Calculated properties

Compound	Space group	Case	experiment	Functional	Remark	Result
cubic intermetallic RhSn₂	Fm3̄m, cubic	-	-	r2SCAN	-	N(E) within ~0.2 eV of E_F 0.372 states/eV per atom; average band velocity magnitude at E_F 8.635 10⁵ m/s
Ag2TlAlS4	I-4	Hg substituting for Ag (site 1 of 2), 1 in 8	-	MACE-MPA-0 (machine-learned potential)	-	substitutional energy 0.24 eV
tetragonal Cs₂NbBr₂I₄	I4/mmm, tetragonal	Ta(Nb) defect, 1 out of 4	-	vdW-DF-C09	doubtful: it includes the strain energy of another functional's geometry	substitutional energy 0.31 eV
monoclinic ordered In₀.₇₅Ga₀.₂₅Te₀.₂₅Se₀.₅S₀.₂₅	P2/m, monoclinic	-	-	rev-vdW-DF2	-	V/N 29.4 Å^3/atom
Nb2W5	R-3m	(0001) surface, 12.9 Å film	-	r2SCAN	-	vacuum work function 4.22 eV
tetragonal ordered BaIrSn₀.₅Si₀.₅	P4mm, tetragonal	Sb(Sn) defect, 1 out of 4	-	OFR2	doubtful: it includes the strain energy of another functional's geometry	substitutional energy -0.51 eV
monoclinic InAl₅Sb₆ (indium aluminum antimonide)	Pm, monoclinic	Ge(Sb) defect (site 6 of 6), 1 out of 12	-	PBEsol	-	substitutional energy 0.78 eV
hexagonal Hf₃Ti₇Ga₃Sb₃ (hafnium titanium gallium antimonide)	P6̄2m, hexagonal	neutral Ti(Sb) defect, 32-atom host supercell	-	HSE06	-	N(E) within ~0.4 eV of E_F 0.522 states/eV per atom
tetragonal ScZrS (scandium zirconium sulfide)	P4/nmm, tetragonal	neutral Sc(S) defect, 24-atom host supercell	-	r2SCAN	-	average nearest-neighbor outward relaxation at the defect site 0.150 Å; maximum host-atom displacement 1.023 Å
Zn3V2O8	Cmce	Cd substituting for V, 1 in 4	undoped Zn3V2O8 (Cmce): band gap = 2.96 eV (powder, UV-vis absorption edge with integrating sphere)	r²SCAN+rVV10	-	calculated max. energy gap near E_F 1.951 eV; calculated occupied-unoccupied gap 0.000 eV
monoclinic NbPt₂Se₂STe₃	Cm, monoclinic	-	-	r²SCAN+rVV10	-	E_f -0.46 eV per atom
monoclinic ordered BaGeAs₁.₅P₀.₅	C2, monoclinic	-	-	MACE-MPA-0 (machine-learned potential)	-	V/N 28.4 Å^3/atom
orthorhombic MgB₇ (magnesium boride)	Imma, orthorhombic	-	-	r²SCAN+D3(BJ)+SOC	-	E_f -0.17 eV per atom
monoclinic ordered Cd₀.₅Hg₀.₅S₀.₂₅Te₀.₇₅	Cm, monoclinic	(010) surface plane, 6.7 Å slab	-	HSE06	-	calculated lowest direct band-gap energy E_dir 1.747 eV
trigonal NbS (niobium sulfide)	P3̄m1, trigonal	In(Nb) defect, 1 out of 18	-	r2SCAN	-	N(E) within ~0.4 eV of E_F 0.556 states/eV per atom
Sc2SbSe	Pnma	-	-	optB88-vdW	-	N(E) within ~0.4 eV of E_F 0.529 states/eV per atom